First-principles data

HSE06 hybrid DFT predicts that K2LiCoH6 in P-3m1, trigonal has a computed Eg of 4.6 eV. r2SCAN+rVV10 gives Ga8Bi3Sb5 in Pm, monoclinic a computed Eg of 0.0 eV. HSE06 hybrid DFT predicts that KPt2In in I-42d, tetragonal has a computed Eg of 0.0 eV. r2SCAN+U predicts that SrCu6O4 in Pbcn, orthorhombic has a computed Eg of 1.3 eV. r2SCAN meta-GGA gives Mg7Ti9N16 in R-3m, rhombohedral a computed Eg of 0.0 eV. GW (G0W0 from r2SCAN) predicts that KGeNbO5 in Pna21, orthorhombic (start: r²SCAN) has a computed Eg of 5.8 eV. r2SCAN+rVV10 gives CsHgBr3 in Pm-3m, cubic a computed Eg of 0.0 eV. In experiments on CsHgBr3 (trigonal noncentrosymmetric, P32), the band gap is 3.0 eV (powder, UV-vis diffuse reflectance). r2SCAN+U predicts that CdMn3In8O16 in P-4m2, tetragonal has a computed Eg of 1.2 eV. HSE06 hybrid DFT gives diphosphorus trisulfide in Pnn2, orthorhombic a computed Eg of 2.8 eV. HSE06 hybrid DFT predicts that AgScTe2 in P3m1, trigonal has a computed Eg of 1.2 eV. HSE06 hybrid DFT gives CuBe30BSe32 in P-42m, tetragonal a computed Eg of 3.0 eV. HSE06 hybrid DFT predicts that RbLaCu4O8 in Pban, orthorhombic has a computed Eg of 2.3 eV. r2SCANh predicts that rutile tin dioxide has a computed Eg of 2.8 eV. Experiment gives SnO2 (P42/mnm) a band gap of 3.64 eV. HSE06 hybrid DFT predicts that NaNbSiO5 in Pna21, orthorhombic has a computed Eg of 5.1 eV. r2SCAN+rVV10 predicts that CsTl3Mn2Sn2Te8 in P222, orthorhombic has a computed Eg of 1.1 eV. HSE06 hybrid DFT predicts that LiAgIn2Te4 in Pc has a computed Eg of 1.7 eV.